compound	space group	theory	result	lab value
PbHgSTe	Pmm2, no. 25	LDA	theoretical band gap 0.53 eV	-
AlN	Fm-3m, no. 225	PET-OMat-S (machine-learned potential)	volume 8.4 Å³/atom	AlN (P63mc): volume 10.43 Å³/atom (diffraction)
HfRhAu2	P4/mmm, no. 123	HSE	lowest optical phonon at the zone centre (negative if imaginary) 71.41 cm⁻¹	-
Ca2IrCdC	P4/mmm, no. 123	SCAN	density of states within about 0.2 eV of the Fermi level 0.408 states/eV per atom	-